DFT results

r2SCAN+D4 predicts that ordered InP0.4Sb0.6 (Imm2) has a V/N of 30.8 Å³ per atom. LDA predicts that TaZrWSi6 (Fmm2) has a near-Fermi-level density of states (DOS, window half-width ≈ 0.2 eV) of 0.230 states/eV per atom. MACE-MPA-0 (machine-learned potential) gives BGa2InSb4 (Pm) (+3% biaxial strain in (001), no Poisson relaxation) a strain energy per atom of 16.46 meV per atom and an average in-plane stress (σ_xx + σ_yy)/2 (tensile > 0) of 2.937 GPa. r2SCAN gives Al3As2LiSe2 (P-4m2) a lowest Γ-point phonon frequency excluding acoustic modes (imaginary reported as negative) of 67.23 cm⁻¹, an average electronic part of the relative permittivity of 6.091, a polarization-averaged long-wavelength refractive index of 2.468 and a birefringence Δn (n_e − n_o) of -0.152. PBEsol gives Bi2O6W (Aea2) (P = 8 GPa) (remark: without LO-TO splitting) a highest-frequency Γ mode without LO–TO splitting of 1027 cm⁻¹. Experimentally, Bi2O6W (orthorhombic Aurivillius, Pca21) at ambient pressure has a highest zone-centre phonon of 816 cm⁻¹ (powder, 300 K, Raman). PBEsol predicts that Cu2Ga3 (P-3m1) has a V/N of 14.8 Å³ per atom. PBEsol predicts that IrTi (Cmmm) ((001) plane strained biaxially by +0.75%) has a lowest Γ-point phonon frequency excluding acoustic modes (imaginary reported as negative) of 98.97 cm⁻¹. N12 predicts that ordered Sn0.3Ge0.3Si0.4 (R3m) has a near-Fermi-level density of states (DOS, window half-width ≈ 0.2 eV) of 0.061 states/eV per atom. AM05 predicts that VWB2 (Amm2) (at 10 GPa) has a V/N of 9.3 Å³ per atom. LDA gives BiIZn (Cmcm) (-1.6% uniaxial strain parallel to [001]) a strain energy per atom of 0.702 meV per atom and a uniaxial stress (tension positive) of -0.505 GPa. LDA predicts that ordered In0.4Al0.6P (I-4m2) has a lowest Γ-point phonon frequency excluding acoustic modes (imaginary reported as negative) of 58.99 cm⁻¹. HSE06 gives AlB3P4 (Cm) (+0.8% biaxial strain in the (010) plane) a theoretical direct band gap of 1.545 eV. PBEsol predicts that MgCd3SeTe3 (Pmm2) (+2% uniaxial strain along [010], other dimensions held) has a lowest Γ-point phonon frequency excluding acoustic modes (imaginary reported as negative) of 33.29 cm⁻¹. mBJ predicts that KMgSb (P63/mmc) has a theoretical direct band gap of 1.903 eV. HSE06 predicts that SnZr2 (P4/nmm) has a theoretical bandgap energy of 0.00 eV. DSH predicts that LiO6Rb5 (Imm2) has a theoretical bandgap energy of 5.93 eV. LDA predicts that GaSSeTl (P6_3mc) ((0001) plane strained biaxially by +3.6%) has a V/N of 25.5 Å³ per atom. PBEsol gives Ga6P3AsSb2 (P3m1) an E_f of -0.23 eV atom⁻¹. HSE06 predicts that AgGe2Zr (P4/nmm) has a lowest Γ-point phonon frequency excluding acoustic modes (imaginary reported as negative) of 76.69 cm⁻¹. r2SCAN gives NbRb3SeTe3 (R3m) ((0001) plane strained biaxially by +1.2%) a lattice parameter a of 12.77 Å, a c of 7.276 Å, a calculated density of 3.934 g/cc, a ⟨d_NN⟩ of 2.862 Å, a shortest Se–X distance (X in the first shell) of 2.370 Å and a d_max from Se to its first coordination shell of 2.370 Å. r2SCAN0+SOC predicts that AgAt4In (I-4) has a theoretical direct band gap of 2.076 eV. r2SCAN+rVV10 gives CdFe2Ti8Zn (I4/mmm) (+1.5% uniaxial strain parallel to [001]) a near-Fermi-level density of states (DOS, window half-width ≈ 0.4 eV) of 0.705 states/eV per atom, a strain energy per atom of 1.200 meV per atom and a uniaxial stress (tension positive) of 1.514 GPa. r2SCAN predicts that LiNbO2 (P6_3/mmc) (+1% uniaxial strain parallel to [11-20]) has a strain energy per atom of 1.121 meV per atom and a uniaxial stress (tension positive) of 4.115 GPa. r2SCAN+D4 gives AgAlMg2S4 (I-42m) a directionally averaged hole effective mass (harmonic mean) of 1.739 m_0. PET-OMat-S (machine-learned potential) predicts that Zn2As2O7 (C2/m) (at 15 GPa) has a lowest Γ-point phonon frequency excluding acoustic modes (imaginary reported as negative) of -142.8 cm⁻¹. vdW-DF-C09 gives Hf2O8SiTi (I-4m2) (remark: doubtful: it includes the strain energy of another functional's geometry) a formation energy referenced to the I41/amd phases of HfSiO4 and HfTiO4 of 8.780 meV per atom. HSE06 predicts that Al2Ir6Zn3Zr (Immm) ((100) plane strained biaxially by -0.75%) has a near-Fermi-level density of states (DOS, window half-width ≈ 0.4 eV) of 0.175 states/eV per atom, a strain energy per atom of 2.226 meV per atom and an average in-plane stress (σ_xx + σ_yy)/2 (tensile > 0) of -3.494 GPa. MACE-MPA-0 (machine-learned potential) gives WAuNi2 (I-4m2) a bulk elastic modulus of 237 GPa. PBEsol gives CuPS2Tl2 (I-4m2) (remark: metallic, and in good metals electrons carry most of the heat; the lattice part leaves out scattering by electrons, so may be too high) a lowest Γ-point phonon frequency excluding acoustic modes (imaginary reported as negative) of 31.47 cm⁻¹, an orientation-averaged phonon thermal conductivity at 300 K of 5.016 W/mK, a κ_L perpendicular to c at 300 K of 6.032 W/mK and an orientation-averaged phonon thermal conductivity at 300 K for isotopically pure material of 5.040 W/mK. HSE06+D3(BJ) gives Ge3SSe5 (P3m1) a theoretical direct band gap of 0.859 eV. r2SCAN+D3(BJ)-ATM predicts that Rb2Li2ZnCdSe4 (C222) has a directionally averaged hole effective mass (harmonic mean) of 0.731 m_0. r2SCAN predicts that ordered AlP0.8As0.2 (Imm2) (P = 4 GPa) (remark: without LO-TO splitting) has a highest-frequency Γ mode without LO–TO splitting of 475 cm⁻¹.